Boltzmann equation in PET-MAD, on a structure that the potential relaxed and DFT didn't run on hexagonal ZrNiSn in #186, temperature: 300 finished: coherence fraction κC/κL at 300 K (MLIP, BTE) = 1.56 %, proportion of heat-carrying phonon scattering due to 4-phonon interactions at 300 K (Peierls-Boltzmann equation, machine-learning force field) = 4.6 %, phonon mean free path at which the normalized cumulative κL reaches 0.5 (BTE with an MLFF, T = 300 K) = 33.8 nm, a-axis lattice thermal conductivity at 300 K (BTE, machine-learned potential) = 7.91 W/(m·K), lattice contribution to the thermal conductivity along b at 300 K (Boltzmann transport, ML interatomic potential) = 7.91 W/(m·K), lattice thermal conductivity along [001] at 300 K obtained by solving the BTE with MLIP force constants = 9.10 W/(m·K) [experiment: ZrNiSn (F-43m): thermal conductivity = 18 W/(m K) (single crystal, 295 K, total conductivity), thermal conductivity = 11.4 W/(m K) (295 K, quoted from Shen et al.)]
Boltzmann equation in PET-MAD, on a structure that the potential relaxed and DFT didn't run on tetragonal YZrNi2SnSb in #115, temperature: 300 finished: coherence fraction κC/κL at 300 K (MLIP, BTE) = 1.88 %, proportion of heat-carrying phonon scattering due to 4-phonon interactions at 300 K (Peierls-Boltzmann equation, machine-learning force field) = 5.0 %, phonon mean free path at which the normalized cumulative κL reaches 0.5 (BTE with an MLFF, T = 300 K) = 17.9 nm, a-axis lattice thermal conductivity at 300 K (BTE, machine-learned potential) = 7.33 W/(m·K), lattice contribution to the thermal conductivity along b at 300 K (Boltzmann transport, ML interatomic potential) = 7.33 W/(m·K), lattice thermal conductivity along [001] at 300 K obtained by solving the BTE with MLIP force constants = 6.64 W/(m·K)
Boltzmann equation in PET-MAD, on a structure that the potential relaxed and DFT didn't run on rhombohedral LaCuO2 in #166, temperature: 300 finished: coherence fraction κC/κL at 300 K (MLIP, BTE) = 0.84 %, proportion of heat-carrying phonon scattering due to 4-phonon interactions at 300 K (Peierls-Boltzmann equation, machine-learning force field) = 19.0 %, phonon mean free path at which the normalized cumulative κL reaches 0.5 (BTE with an MLFF, T = 300 K) = 168.8 nm, a-axis lattice thermal conductivity at 300 K (BTE, machine-learned potential) = 14.15 W/(m·K), lattice contribution to the thermal conductivity along b at 300 K (Boltzmann transport, ML interatomic potential) = 14.15 W/(m·K), lattice thermal conductivity along [001] at 300 K obtained by solving the BTE with MLIP force constants = 16.04 W/(m·K)
Boltzmann equation in PET-MAD, on a structure that the potential relaxed and DFT didn't run on rhombohedral LiY3MgAs4 in #160, temperature: 300 finished: coherence fraction κC/κL at 300 K (MLIP, BTE) = 1.52 %, proportion of heat-carrying phonon scattering due to 4-phonon interactions at 300 K (Peierls-Boltzmann equation, machine-learning force field) = 9.7 %, phonon mean free path at which the normalized cumulative κL reaches 0.5 (BTE with an MLFF, T = 300 K) = 35.6 nm, a-axis lattice thermal conductivity at 300 K (BTE, machine-learned potential) = 9.18 W/(m·K), lattice contribution to the thermal conductivity along b at 300 K (Boltzmann transport, ML interatomic potential) = 9.18 W/(m·K), lattice thermal conductivity along [001] at 300 K obtained by solving the BTE with MLIP force constants = 6.58 W/(m·K)
Boltzmann equation in PET-MAD, on a structure that the potential relaxed and DFT didn't run on hexagonal LiNbO2 in #194, temperature: 300 finished: coherence fraction κC/κL at 300 K (MLIP, BTE) = 1.30 %, proportion of heat-carrying phonon scattering due to 4-phonon interactions at 300 K (Peierls-Boltzmann equation, machine-learning force field) = 13.0 %, phonon mean free path at which the normalized cumulative κL reaches 0.5 (BTE with an MLFF, T = 300 K) = 16.9 nm, a-axis lattice thermal conductivity at 300 K (BTE, machine-learned potential) = 17.98 W/(m·K), lattice contribution to the thermal conductivity along b at 300 K (Boltzmann transport, ML interatomic potential) = 17.98 W/(m·K), lattice thermal conductivity along [001] at 300 K obtained by solving the BTE with MLIP force constants = 4.83 W/(m·K)
Boltzmann equation in PET-MAD, on a structure that the potential relaxed and DFT didn't run on tetragonal Zn2SbI in #122, temperature: 300 finished: coherence fraction κC/κL at 300 K (MLIP, BTE) = 13.52 %, proportion of heat-carrying phonon scattering due to 4-phonon interactions at 300 K (Peierls-Boltzmann equation, machine-learning force field) = 16.4 %, phonon mean free path at which the normalized cumulative κL reaches 0.5 (BTE with an MLFF, T = 300 K) = 16.1 nm, a-axis lattice thermal conductivity at 300 K (BTE, machine-learned potential) = 0.98 W/(m·K), lattice contribution to the thermal conductivity along b at 300 K (Boltzmann transport, ML interatomic potential) = 0.98 W/(m·K), lattice thermal conductivity along [001] at 300 K obtained by solving the BTE with MLIP force constants = 0.95 W/(m·K)
Boltzmann equation in PET-MAD, on a structure that the potential relaxed and DFT didn't run on orthorhombic PdO2 in #58, temperature: 300 finished: coherence fraction κC/κL at 300 K (MLIP, BTE) = 0.00 %, proportion of heat-carrying phonon scattering due to 4-phonon interactions at 300 K (Peierls-Boltzmann equation, machine-learning force field) = 5.0 %, phonon mean free path at which the normalized cumulative κL reaches 0.5 (BTE with an MLFF, T = 300 K) = 52.1 nm, a-axis lattice thermal conductivity at 300 K (BTE, machine-learned potential) = 26.58 W/(m·K), lattice contribution to the thermal conductivity along b at 300 K (Boltzmann transport, ML interatomic potential) = 29.61 W/(m·K), lattice thermal conductivity along [001] at 300 K obtained by solving the BTE with MLIP force constants = 45.06 W/(m·K)
Boltzmann equation in PET-MAD, on a structure that the potential relaxed and DFT didn't run on monoclinic MgAl2SiN4 in #7, temperature: 300 finished: coherence fraction κC/κL at 300 K (MLIP, BTE) = 0.30 %, proportion of heat-carrying phonon scattering due to 4-phonon interactions at 300 K (Peierls-Boltzmann equation, machine-learning force field) = 1.9 %, phonon mean free path at which the normalized cumulative κL reaches 0.5 (BTE with an MLFF, T = 300 K) = 231.9 nm, a-axis lattice thermal conductivity at 300 K (BTE, machine-learned potential) = 96.22 W/(m·K), lattice contribution to the thermal conductivity along b at 300 K (Boltzmann transport, ML interatomic potential) = 90.75 W/(m·K), lattice thermal conductivity along [001] at 300 K obtained by solving the BTE with MLIP force constants = 94.98 W/(m·K)